DFT results

## NaMo2O4 (space group P-1), spin-unpolarized
HSE06 hybrid DFT results
cell volume per atom: 12.2 Å³/atom

## CsRbZrTe3 (space group P2_1/c)
r2SCAN meta-GGA results
ρ: 4.71 g/cm³
energy above the lowest-energy combination of other phases: -4 meV per atom
cohesive energy of the solid: 3.58 eV/atom

## C40 TiSi2 (space group P6_222)
r2SCAN meta-GGA results
ρ: 4.12 g/cm³
energy above the lowest-energy combination of other phases: 38 meV per atom
cohesive energy of the solid: 5.18 eV/atom
density of states at the Fermi energy: 0.39 per eV per atom
measured: TiSi2 (C54, Fddd): density 4.12 g/cm³ (calculated from lattice constants, X-ray)

## spinel CdAl2O4 (space group Fd-3m), (331) surface
r2SCAN meta-GGA results
remark: may be polar
surface energy σ: 1.62 J/m2

## BaLu2ZnO5 (space group Pnma)
r2SCAN meta-GGA results
K_0: 146 GPa

## Bi2InO6 (space group P42/mnm)
r2SCAN meta-GGA results
cell volume per atom: 14.0 Å³/atom

## Rh2Ir (space group Pnma)
HSE06 hybrid DFT results
cell volume per atom: 13.6 Å³/atom

## Ti6Os5Zn (space group P4/mmm)
GGA-PBEsol results
calculated band gap E_g: 0.00 eV

## Ti8N7 (space group P-3m1)
r2SCAN meta-GGA results
formation energy: -1.86 eV/atom

## Ba2YBiO6 (space group C2/m)
r2SCAN meta-GGA results
cell volume per atom: 15.9 Å³/atom
measured: Ba2YBiO6 (Fm-3m): volume 15.73 Å³/atom (diffraction)

## La2TiNbO3N3 (space group R3), (01-15)-oriented surface
r2SCAN meta-GGA results
surface energy σ: 1.50 J/m2

## Sc2CdC (space group P4/nmm)
GGA-PBEsol results
calculated band gap E_g: 0.00 eV

## AgZnBeAlSe4 (space group I-4), (102)-oriented surface
r2SCAN meta-GGA results
surface energy σ: 0.43 J/m2

## Hg2SnS4 (space group I-42m)
r2SCAN+rVV10 results
K_0: 32 GPa

## Ag5(PO4)Se (space group P4/nmm)
the Bethe-Salpeter equation for an X-ray absorption spectrum (on r2SCAN's bands) results
BSE absorption cross-section at the first O K-edge peak: 0.81 Mb

## Na2AgCu3O6 (space group C2/m)
r2SCAN+U, from the elastic constants results
longitudinal sound velocity v_l (polycrystalline average): 4.45 km/s
shear-wave speed in the polycrystal: 2.33 km/s
Debye temperature (T_D) derived from the elastic tensor: 308 K

## NaGaSi3As2 (space group R3m)
r2SCAN meta-GGA results
shear modulus G: 27 GPa
tensile modulus: 68 GPa

## RhSn (space group Pnma)
r2SCAN meta-GGA results
magnetization M: 0.00 μ_B/atom

## Cu5O2(AsO4)2 (space group P-1)
HSE06, on the structure from r2SCAN+U, of the electrons alone, at long wavelengths results
birefringence δ: 0.174
index of refraction (n): 1.976

## K2Ba5Sb3As (space group Cmcm)
r2SCAN meta-GGA results
K_0: 19 GPa

## ordered MgTe0.5S0.5 (space group R3m)
r2SCAN+rVV10 results
formation energy: -1.27 eV/atom

## ordered Sn0.75Ge0.25 (space group P-4m2)
r2SCAN+rVV10 results
K_0: 50 GPa

## CuAu2O4 (space group I4_1/a)
HSE06 hybrid DFT results
magnetization M: 0.14 μ_B/atom

## ScNbN2 (space group P21/m)
r2SCAN meta-GGA results
shear modulus G: 146 GPa
tensile modulus: 368 GPa